Simulation summary

## Ni3Fe [R-3m]
DFT-PBE results
net magnetization: 1.14 μB/atom
lab value: Fe0.25Ni0.75 (Pm-3m): saturation moment per atom 1.22 μB (single crystal, 300 K, atomically ordered, volume magnetization)

## trigonal ordered MnS0.5Te0.5 [P3m1]
DFT-HSE06 results
net magnetization: 0.00 μB/atom

## HfVN2 [Imm2], on the lattice of NbVN2
DFT-r2SCAN results
net magnetization: 0.24 μB/atom

## cubic BeCo2O4 [Fd-3m]
DFT-r2SCAN results
net magnetization: 0.00 μB/atom

## cubic BaSrFeBiO6 [F-43m], at 2 GPa
optB86b-vdW results
remark: not the ground state
net magnetization: 0.29 μB/atom

## InVSe4 [Cmmm], at 5 GPa
DFT (LDA) results
net magnetization: 0.08 μB/atom

## trigonal TaMo3S5Se3 [P3m1], (0001)-plane biaxial strain: +3%
r2SCAN+rVV10 results
net magnetization: 0.06 μB/atom

## cubic BiCr6SbO12 [F-43m]
DFT-r2SCAN results
net magnetization: 1.00 μB/atom

## trigonal FeCoO2 [P3m1]
DFT-PBEsol results
net magnetization: 1.70 μB/atom

## tetragonal Fe5Co4Ni [P4/mmm]
DFT-PBEsol results
net magnetization: 2.13 μB/atom
lab value: Fe5Co4Ni (alloy, Im-3m): saturation moment per atom 2.126 μB (300 K, VSM saturation at room temperature)

## vanadium disulfide (VS2), 2D sheet, biaxially strained in plane by +2.4%
DFT (LDA) results
net magnetization: 0.05 μB/atom

## tetragonal Fe2RuPd [P4/mmm], with the lattice vectors of Fe2CoPd
DFT-PBEsol results
net magnetization: 1.26 μB/atom

## Mn3Ga [Pm-3n]
r2SCAN+rVV10 results
remark: not the ground state; doubtful
net magnetization: 1.98 μB/atom
lab value: Mn3Ga (D0_22, I4/mmm): saturation moment per atom 0.1 μB

## L10 manganese aluminum
DFT-PBEsol results
net magnetization: 1.13 μB/atom

## tetragonal Fe3Co2 [I4/mmm]
DFT-r2SCAN results
net magnetization: 2.41 μB/atom

## Tb2BiO2 [I4/mmm], +1.5% biaxial strain in the (100) plane
DFT-PBE results
net magnetization: 2.37 μB/atom

## FeCoMnNi [Pmmm], -1% uniaxial strain along [100]
DFT-PBE results
net magnetization: 1.03 μB/atom
lab value: unstrained FeCoMnNi (fcc, Fm-3m): saturation moment per atom 0.19 μB (as-cast, not at 0 K)

## LiLa2RuO6 [P21/c], -2.25% biaxial strain in the (010) plane, other dimensions held
DFT-PBE results
net magnetization: 0.30 μB/atom

## Li2CdFeF7 [Ima2]
DFT-r2SCAN results
net magnetization: 0.00 μB/atom

## tetragonal barium iron niobate (Ba2FeNbO6) [P4/mmm], initialized in the P4/mmm phase
DFT-HSE06 results
remark: not the ground state
net magnetization: 0.50 μB/atom

## tetragonal SrAgMnAs2 [I-4m2]
DFT-PBEsol results
net magnetization: 0.79 μB/atom

## CrSBr [Pmmn], +0.8% uniaxial strain along [001]
rSCAN results
net magnetization: 1.00 μB/atom
lab value: unstrained CrSBr (orthorhombic layered van der Waals, Pmmn): saturation moment per atom 0.9167 μB (single crystal, in a saturating field, magnetization)

## BaMn9Sn4 [I4/mcm]
DFT-PBE results
net magnetization: 1.50 μB/atom

## tetragonal NaMnBi [P4/nmm], (110)-plane biaxial strain: -0.75%
DFT (LDA) results
net magnetization: 0.00 μB/atom